Simulation summary

Formula; Symmetry; System; Functional; Remark; Result; experiment
tantalum molybdenum rhenium sulfide Ta2MoReS8; Cm, no. 8; -; r²SCAN; doubtful; electronic density of states near the Fermi level (within about 0.4 eV) 0.236 states/eV per atom; -
ordered Ge0.375Si0.625; Amm2, no. 38; (001)-plane biaxial strain: +3%; PBEsol; -; "strain energy per atom 16.84 meV per atom; average in-plane stress (tensile positive) 4.074 GPa"; -
rock salt lead(II) telluride; -; -; PBEsol; -; "GH 27.25 GPa; modulus of elasticity (Hill average) 67.99 GPa; elastic stiffness coefficient c11 126.0 GPa; elastic stiffness coefficient c12 4.31 GPa; elastic stiffness coefficient c44 14.83 GPa"; shear modulus 21.1 GPa (rock salt, ultrasonic sound velocity), Young's modulus 58 GPa, C11 107.95 GPa (altaite, 298 K), C12 7 GPa (single crystal, 300 K), C44 13.43 GPa (altaite, 298 K)
intermetallic TiTa3; R-3m, no. 166; -; PBEsol; -; cell volume per atom 17.4 Å^3/atom; -
ordered In0.8Ga0.2P0.6Sb0.4; R3m, no. 160; (11-20)-plane biaxial strain: -3%; SevenNet-0 (machine-learned potential); -; "strain energy per atom 11.25 meV per atom; average in-plane stress (tensile positive) -1.947 GPa"; -
ordered Sr0.5Ba0.5RuO3; Fm-3m, no. 225; (001)-plane biaxial strain: -4.5%; PBE; -; cell volume per atom 12.4 Å^3/atom; -
Pt3NiAl4; R3; +1% biaxial strain in the (0001) plane, other dimensions held; EAM (force field); -; lowest zone-center optical phonon frequency (negative if imaginary) 48.74 cm^-1; -
La5Sb3; P63/mcm; -; RPBE; doubtful; electronic density of states near the Fermi level (within about 0.4 eV) 1.072 states/eV per atom; -
lutetium iron chromium oxide LuFeCrO4; R3m, no. 160; +3.6% uniaxial deformation along [0001], cell otherwise fixed; PBE; -; net magnetization 1.07 μ_B/atom; -
intermetallic ScMnCo; Imma, no. 74; shear strain of +2.25% between the [010] and [001] directions; PBEsol; not the ground state; "electronic density of states near the Fermi level (within about 0.2 eV) 0.936 states/eV per atom; spin polarization near EF 7.26 %; maximum local spin moment 0.867 μ_B; strain energy per atom 1.873 meV per atom; shear component of the stress tensor 2.018 GPa"; -
hafnium molybdenum telluride HfMoTe4; Pm, no. 6; in the TiMoTe4 lattice; rev-vdW-DF2; -; electronic density of states near the Fermi level (within about 0.4 eV) 0.579 states/eV per atom; -
cesium gold oxide CsAuO; Cmcm, no. 63; -; PBE+U+D3; -; "GH 4.55 GPa; modulus of elasticity (Hill average) 12.57 GPa; νH 0.381; longitudinal sound velocity vl (polycrystalline) 1.954 km/s; isotropic aggregate VS 0.858 km/s"; -
HgCl2; -; sheet; PBE; -; mh* (harmonic average over directions) 1.484 mₑ; -
tantalum vanadium carbide Ta2VC3; P-3m1, no. 164; -; optB88-vdW; -; calculated bandgap 0.00 eV; -
ordered Mg0.625Hg0.375; P63/mcm, no. 193; shear strain of +4.5% between the [1-100] and [11-20] directions; PBE; doubtful; "electronic density of states near the Fermi level (within about 0.4 eV) 0.319 states/eV per atom; strain energy per atom 3.633 meV per atom"; -
ordered Sn0.125Si0.875; P-43m, no. 215; -; PET-OMat-S (machine-learned potential); -; "GH 50.79 GPa; modulus of elasticity (Hill average) 125.3 GPa; elastic stiffness coefficient c11 128.8 GPa; elastic stiffness coefficient c12 53.19 GPa; elastic stiffness coefficient c44 61.92 GPa; νH 0.234"; -